{"formula": "Cd2SnSiP4", "sg": "I-4", "xc": "r2SCAN", "mean atomic volume [Å3/atom]": 23.3}
{"formula": "TiPt1.5Ir1.5", "sg": "Pm-3m", "case": "statistically disordered mixed crystal", "xc": "r2SCAN", "mean atomic volume [Å3/atom]": 14.6}
{"formula": "KCr4O8", "sg": "I4/m", "xc": "r2SCAN", "mean atomic volume [Å3/atom]": 10.7}
{"formula": "VNbB3", "sg": "Cmcm", "case": "random alloy", "xc": "r2SCAN", "mean atomic volume [Å3/atom]": 9.2}
{"formula": "Pd5Al3", "sg": "Pbam", "xc": "r2SCAN", "mean atomic volume [Å3/atom]": 14.3}
{"formula": "W1.25V3.75Si3", "sg": "I4/mcm", "case": "statistically disordered mixed crystal", "xc": "r2SCAN", "mean atomic volume [Å3/atom]": 13.2}
{"formula": "ZnSnSb0.75P1.25", "sg": "I-42d", "case": "random alloy", "xc": "r2SCAN+rVV10", "mean atomic volume [Å3/atom]": 25.3}
{"formula": "Co2Fe0.75Zr0.25Al", "sg": "Fm-3m", "case": "statistically disordered mixed crystal", "xc": "r2SCAN", "mean atomic volume [Å3/atom]": 12.0}
{"formula": "La3Mg4Zn4", "sg": "Immm", "xc": "r2SCAN", "mean atomic volume [Å3/atom]": 24.1}
{"formula": "Cd2SnSiAs4", "sg": "I-4", "xc": "r2SCAN+rVV10", "mean atomic volume [Å3/atom]": 25.8}
{"formula": "Ba(Y0.25La0.75)2PdO5", "sg": "P4/mbm", "case": "statistically disordered mixed crystal", "xc": "r2SCAN", "mean atomic volume [Å3/atom]": 15.2}
{"formula": "MgSeS (S content 75.6%)", "sg": "F-43m", "case": "statistically disordered mixed crystal", "xc": "r2SCAN+rVV10", "mean atomic volume [Å3/atom]": 23.3}
{"formula": "AgVP2Se6", "sg": "P1", "xc": "r2SCAN+rVV10", "mean atomic volume [Å3/atom]": 23.4, "lab value": "AgVP2Se6 (C2): volume = 23.35 Å³/atom (diffraction)"}
{"formula": "La0.5Y0.5AgSb2", "sg": "P4/nmm", "case": "random alloy", "xc": "r2SCAN+rVV10", "mean atomic volume [Å3/atom]": 25.3}
{"formula": "V0.375Ge0.625O2", "sg": "P42/mnm", "case": "random alloy", "xc": "r2SCAN+U", "mean atomic volume [Å3/atom]": 9.5}
{"formula": "MgTi3V5O16", "sg": "P1", "xc": "r2SCAN", "mean atomic volume [Å3/atom]": 10.8}
{"formula": "SmScHgTl", "sg": "F-43m", "xc": "r2SCAN", "mean atomic volume [Å3/atom]": 25.0}
{"formula": "Y0.875Bi0.125VO4", "sg": "I41/amd", "case": "statistically disordered mixed crystal", "xc": "r2SCAN", "mean atomic volume [Å3/atom]": 13.4}
{"formula": "Hf0.9Zr0.1Se3", "sg": "P21/m", "case": "random alloy", "xc": "r2SCAN+rVV10", "mean atomic volume [Å3/atom]": 23.7}
{"formula": "Nb14S5", "sg": "Pnma", "xc": "r2SCAN", "mean atomic volume [Å3/atom]": 16.4, "lab value": "volume = 16.24 Å³/atom (diffraction)"}
{"formula": "Y2Cu2O5", "sg": "Pnma", "xc": "r2SCAN", "mean atomic volume [Å3/atom]": 13.7, "lab value": "volume = 13.77 Å³/atom (diffraction)"}
{"formula": "Al0.746Pt0.254", "sg": "Fm-3m", "case": "random alloy", "xc": "r2SCAN", "mean atomic volume [Å3/atom]": 15.2}
{"formula": "BaHfS3", "sg": "Pnma", "xc": "r2SCAN", "mean atomic volume [Å3/atom]": 24.6}
{"formula": "ScHfCoIr", "sg": "F-43m", "xc": "r2SCAN", "mean atomic volume [Å3/atom]": 16.5}